1. C26H12S8 in P-1, No. 2, at 1 GPa: rVV10 (remark: doubtful) electron effective mass 2.18 m₀
2. CdI2-type SiS2 in P-3m1, at 8 GPa: r2SCAN electron effective mass 0.33 m₀
3. Na2ZrTeO6 in R-3, No. 148: r2SCAN cell volume per atom 12 A^3/atom
4. MnGe (manganese monogermanide) in P6/mmm, No. 191: LDA net magnetic moment μ 0.8 Bohr magnetons per atom; vs experimental value: MnGe (cubic B20 (FeSi type), P213): saturation moment per atom 1 μB (ceramic, high-field magnetisation)